First-principles data

| Crystal | System | Functional | Atomic volume [Å3/atom] | measured |
|---|---|---|---|---|
| NaCl-type indium phosphide | ε_[111] = -2.25%, uniaxial | DFT (LDA) | 19.9 | unstrained InP (F-43m): volume 25.41 Å³/atom (diffraction) |